DFT results

When beta-PbO (Pbcm) is calculated with DFT-r2SCAN (remark: doubtful: it includes the strain energy of another functional's geometry), the heat of formation is -1.33 eV per atom. When it is measured, the formation enthalpy is -217 kJ/mol (β, orthorhombic).
When Cu3Si (Pmm2) is calculated with DFT-r2SCAN, the density of states within about 0.2 eV of the Fermi energy is 0.247 states/eV per atom and the ⟨v<sub>F</sub>⟩ is 9.362 10⁵ m/s.
We ran DFT-r2SCAN on rhombohedral Cd<sub>2</sub>Ir<sub>3</sub>Zr<sub>2</sub> (R-3m, No. 166) (+1.2% [1-100] uniaxial strain) and found that its minimum optical phonon frequency ω<sub>min</sub> at the Γ point (imaginary modes negative) is 69.70 1/cm.
When rhombohedral Na<sub>4</sub>P<sub>2</sub>Zn (R-3m, No. 166) is calculated with DFT-r2SCAN, the direction-averaged hole mass m<sub>h</sub> (harmonic mean) is 0.896 m₀ and the highest Gamma-point phonon wavenumber of the calculated cell is 427.9 1/cm.
We ran TASK on tetragonal GaAsO<sub>4</sub> (gallium arsenate) (I-4, No. 82) (cell parameters taken from AlAsO<sub>4</sub>) and found that its calculated VBM–CBM gap is 5.68 eV.
We ran optB86b-vdW on Zr6Ti4AgPd (I4/mmm) (remark: doubtful: it includes the strain energy of another functional's geometry) and found that its heat of formation is -0.10 eV per atom.
When rhombohedral HgS<sub>2</sub>Se<sub>3</sub>Zn<sub>4</sub> (R3m, No. 160) is calculated with DFT-PBEsol, the minimum optical phonon frequency ω<sub>min</sub> at the Γ point (imaginary modes negative) is 26.12 1/cm.
We ran DFT-r2SCAN on Ag (silver) (-0.75% biaxial strain parallel to (110)) and found that its cell volume per atom is 17.2 Å³/atom. As measured, unstrained Ag (Fm-3m) has a volume of 16.87 Å³/atom (diffraction).
We ran DSH on Cd3PBrI2 (Pm) (+1.5% uniaxial strain along [010], other dimensions held) and found that its calculated direct gap E<sub>g</sub>,dir is 2.917 eV.
We ran DFT-r2SCAN on monoclinic MgMoO<sub>4</sub> (magnesium molybdate) (C2/c, No. 15) (remark: doubtful) and found that its electron band mass is 4.38 m₀.
When rhombohedral Al<sub>2</sub>N<sub>4</sub>ScY (R3m, No. 160) is calculated with r2SCAN-L, the calculated direct gap E<sub>g</sub>,dir is 1.485 eV.
We ran DFT-PBEsol on rhombohedral InN<sub>4</sub>Sc<sub>2</sub>Y (R3m, No. 160) and found that its minimum optical phonon frequency ω<sub>min</sub> at the Γ point (imaginary modes negative) is 99.50 1/cm, its direction-averaged optical dielectric constant is 10.01, its directionally averaged lattice thermal conductivity κ<sub>L</sub> at 300 K is 8.802 W/mK, its κ<sub>lat</sub> ⊥ c at 300 K is 10.47 W/mK, its average lattice thermal conductivity of the isotopically pure crystal at 300 K is 8.807 W/mK and its n<sub>avg</sub> (long-wavelength limit, mean over directions) is 3.164.
We ran DFT-PBEsol on tetragonal Co<sub>2</sub>GaHf (P4/mmm, No. 123) (-1.5% biaxial strain parallel to (001)) and found that its density of states within about 0.2 eV of the Fermi energy is 0.589 states/eV per atom, its ⟨v<sub>F</sub>⟩ is 3.251 10⁵ m/s, its strain energy per atom is 2.998 meV/atom and its mean in-plane stress (negative in compression) is -2.794 GPa.
When rhombohedral CaO<sub>6</sub>P<sub>2</sub>Pd (R3, No. 146) is calculated with MACE-MPA-0 (machine-learned potential) (remark: doubtful: the cell is unstable against strain in DFT), the G<sub>VRH</sub> is 8.43 GPa, the Young's modulus (Voigt–Reuss–Hill average) is 22.33 GPa, the second-order elastic constant C<sub>11</sub> is 66.94 GPa, the second-order elastic constant C<sub>12</sub> is 26.23 GPa, the second-order elastic constant C<sub>13</sub> is 6.04 GPa and the second-order elastic constant C<sub>33</sub> is 20.59 GPa.
We ran GLLB-SC on cubic C<sub>4</sub>CuGaN<sub>4</sub> (P-43m, No. 215) (+0.75% [111] uniaxial strain) and found that its calculated direct gap E<sub>g</sub>,dir is 5.675 eV.
When trigonal CdCl<sub>6</sub>RhTl (P312, No. 149) is calculated with DFT-HSE06, the calculated direct gap E<sub>g</sub>,dir is 3.416 eV.